First-principles data

Within vdW-DF-cx, RuCo3NiSi10 [Cm, monoclinic] is found to have a density of states N(E) averaged over approximately E_F ± 0.4 eV of 0.351 states/eV per atom.
In2AlAs2Sb [Imm2, orthorhombic] was studied in PET-OMat-S (machine-learned potential), where its average volume per atom equals 29.7 Å³ per atom.
Within DFT (PBE), PtAl3 [P4/mmm] (on the lattice of CuAl3) is found to have a min. optical phonon freq. at Γ (imag. as negative) of 89.30 cm⁻¹.
Within DFT-LDA, Li2Co3NbO8 [R-3m, rhombohedral] (-3% uniaxial strain along [1-100]) is found to have an electron effective mass of 1.13 mₑ.
Within DFT-LDA, HfZrI4Cl4 [P2, monoclinic] (on the lattice of HfZrBr4Cl4) is found to have an electron effective mass of 0.96 mₑ.
Within DFT (PBE), LuRu5 [P6/mmm, hexagonal] is found to have a crystallographic density D_x of 11.29 g/cm^3, a mean NN distance of 2.662 Å, an a of 5.147 Å, a c lattice constant of 4.362 Å and a mean radius of the first coordination shell around the ruthenium site of 2.617 Å.
A sheet of VSe2 was studied in CHGNet 0.3.0 (machine-learned potential), where its average two-dimensional elastic modulus E_2D equals 36.75 N/m.
CuNi2O4 [Fd-3m, cubic] (+0.8% biaxial strain in the (001) plane) was studied in DFT (PBEsol), where its crystallographic density D_x equals 6.141 g/cm^3, its mean NN distance equals 1.914 Å, its shortest O–neighbor distance in the first coordination shell equals 1.910 Å and its maximum first-shell bond length around oxygen equals 1.940 Å.
Within rev-vdW-DF2, PbCl2-type SnCl2 is found to have an average volume per atom of 25.9 Å³ per atom. Measurements on it find a volume of 26.49 Å³/atom (diffraction).
Within DFT (PBE), AgCuHgI4 [P222, orthorhombic] is found to have a hole effective mass m_h* harmonically averaged over directions of 0.541 mₑ.
Within r2SCAN meta-GGA, ZnTe [F-43m] (-4.5% uniaxial strain along [110]) is found to have an average volume per atom of 27.9 Å³ per atom. Measurements on unstrained ZnTe (F-43m) find a volume of 28.22 Å³/atom (diffraction).
Within GFN1-xTB (tight binding), ZrSi4GeN8 [I-4, tetragonal] (+1.6% biaxial strain in the (001) plane, other dimensions held) is found to have an electron effective mass of 0.88 mₑ.
Within DFT (PBEsol), ZnTlGaO4 [R3m, rhombohedral] (at 1.5 GPa) is found to have an a of 3.374 Å, a c lattice constant of 25.90 Å, a crystallographic density D_x of 7.872 g/cm^3, a mean NN distance of 1.993 Å, a shortest Tl–neighbor distance in the first coordination shell of 2.252 Å and a maximum first-shell bond length around thallium of 2.270 Å.
Ag2S [Pn-3m, cubic] was studied in CHGNet 0.3.0 (machine-learned potential), where its elastic tensor component C11 equals 37.41 GPa, its elastic tensor component C12 equals 43.14 GPa and its elastic tensor component C44 equals -2.64 GPa.
Within r²SCAN+rVV10, HfPtS4 [P2/m] is found to have a calculated direct gap E_g,dir of 1.144 eV.
WMo3Te8 [Imm2, orthorhombic] (at 4.5 GPa) was studied in optB88-vdW, where its average volume per atom equals 24.8 Å³ per atom.
δ′-NbN [P63/mmc] (+3% biaxial strain in the (0001) plane) was studied in rSCAN, where its density of states N(E) averaged over approximately E_F ± 0.2 eV equals 0.225 states/eV per atom, its average electron speed at the Fermi level equals 4.596 10⁵ m/s, its strain energy E_s equals 40.99 meV per atom and its mean in-plane stress (negative in compression) equals 19.45 GPa.
WReS2Te2 [P-6m2] was studied in PBE+D3(BJ), where its a equals 3.378 Å, its c lattice constant equals 12.64 Å, its crystallographic density D_x equals 9.164 g/cm^3 and its mean NN distance equals 2.557 Å.
GaAl2P3 [P3m1, trigonal] was studied in DFT-LDA, where its average volume per atom equals 19.9 Å³ per atom.
Ca2MgPbGe2 [P-4m2, tetragonal] was studied in DFT (PBE), where its min. optical phonon freq. at Γ (imag. as negative) equals 55.31 cm⁻¹.
Within MACE-MPA-0 (machine-learned potential), Mg6SeTe5 [Cmmm] (+2.4% biaxial strain in the (001) plane) is found to have a strain energy E_s of 6.102 meV per atom and a mean in-plane stress (negative in compression) of 1.472 GPa.
Within DFT (PBEsol), Ru2Ni6GeSi3 [Pm, monoclinic] is found to have an average volume per atom of 11.5 Å³ per atom.
CoNiSi4 [R-3m, rhombohedral] (+0.75% uniaxial strain along [0001]) was studied in DFT (PBEsol), where its density of states N(E) averaged over approximately E_F ± 0.2 eV equals 0.180 states/eV per atom, its strain energy E_s equals 0.622 meV per atom and its uniaxial tensile stress (negative in compression) equals 2.171 GPa.
Sc2InGaO6 [P-3m1, trigonal] (-1% biaxial strain in the (0001) plane) was studied in SevenNet-0 (machine-learned potential), where its average volume per atom equals 12.5 Å³ per atom.
Within DFT (PBE), Hg2ZnSTe2 [P3m1, trigonal] is found to have an elastic tensor component C44 of 13.61 GPa, a Poisson's ratio (Hill) of 0.411, a v_L (polycrystal) of 2.699 km s⁻¹, a speed of sound (shear waves, polycrystal) of 1.047 km s⁻¹ and an elastic-constant Debye temperature T_D of 112.3 K.
MgCdF4 [Cmmm, orthorhombic] (+3% biaxial strain in the (010) plane, other dimensions held) was studied in DFT-LDA, where its strain energy E_s equals 18.69 meV per atom and its mean in-plane stress (negative in compression) equals 7.255 GPa.
Within DFT (PBEsol), Ti3VC2N2 [Cm, monoclinic] (-3.6% biaxial strain in the (001) plane) is found to have a maximum first-shell bond length around vanadium of 2.162 Å and an out-of-plane strain ε_⊥ for the (001) orientation of 2.170 %.
Within HSE06 hybrid DFT, Na3H6TaO7 [R3] (+2.4% biaxial strain in the (0001) plane) is found to have a calculated band gap E_g of 5.84 eV.
YCu4Al8 [I4/mmm, tetragonal] was studied in rev-vdW-DF2, where its heat of formation equals -0.31 eV per atom.
Within DFT (PBE), CsRbSnCl6 [F-43m, cubic] is found to have a Voigt–Reuss–Hill shear modulus of 4.75 GPa, an E_Hill of 12.18 GPa, an elastic tensor component C11 of 14.28 GPa, an elastic tensor component C12 of 6.82 GPa and an elastic tensor component C44 of 5.59 GPa.
Within Stillinger-Weber (force field), Cd4S3Se [Amm2, orthorhombic] (+3% uniaxial strain along [010]) is found to have an average volume per atom of 25.9 Å³ per atom.
Within DFT (PBEsol), NbW2 [Fmmm, orthorhombic] is found to have a density of states N(E) averaged over approximately E_F ± 0.2 eV of 0.459 states/eV per atom and an average electron speed at the Fermi level of 7.791 10⁵ m/s.